Simulation summary

1. trigonal YAuIn (P31m): HSE06 density of states N(E) averaged over approximately EF ± 0.4 eV 0.331 states/eV per atom
2. monoclinic ordered Hf₀.₅Ti₀.₅S₂ (C2/m): HISS (remark: doubtful) electron effective mass m* 0.63 m_e
3. 4H-SiC: PET-MAD-S 1.6+D3(BJ) (machine-learned potential) mean atomic volume 10.2 A^3/atom; vs lab value: SiC (51-layer polytype, R3m): volume = 10.34 Å³/atom (diffraction)
4. monoclinic Co₂PtNi₂ (C2/m): HSE06 (remark: doubtful: it includes the strain energy of another functional's geometry) enthalpy of formation -0.18 eV per atom
5. Mo2C (Pnnm), (010) surface, 10.4 Å film: PBEsol density of states N(E) averaged over approximately EF ± 0.2 eV 0.636 states/eV per atom
6. Sc2ZnAl3 (R-3m), Nb substituting for Sc, 1 in 8: r2SCAN ΔE_sub 0.57 eV
7. rhombohedral Tl₂ZrBr₆ (R3̄), isolated sheet, 3 layers thick: rVV10 ionisation energy 6.72 eV
8. tetragonal YNbO4 (I41/a), (001) surface, 13.6 Å film: LDA ionisation energy 7.57 eV
9. Cs3GaF6 (R-3), (11-20) surface, 13.4 Å film: optPBE-vdW (remark: doubtful: it includes the strain energy of another functional's geometry) specific surface energy 0.37 J m-2
10. Pd3Au2Al (C2/m), neutral Au vacancy (site 3 of 3), 36-atom cell, from the pure elements: r2SCAN+SOC (remark: doubtful: it includes the strain energy of another functional's geometry) E_form 1.21 eV
11. cubic Ca₃Cu₄Ga₄ (I4̄3m): vdW-DF3-opt1 density of states N(E) averaged over approximately EF ± 0.4 eV 0.461 states/eV per atom
12. tetragonal Sc₂Zr₂BiAs (I4mm), neutral Zr_Sc defect (9-fold site), calculated in a cell of 30 atoms: PBEsol density of states N(E) averaged over approximately EF ± 0.4 eV 0.799 states/eV per atom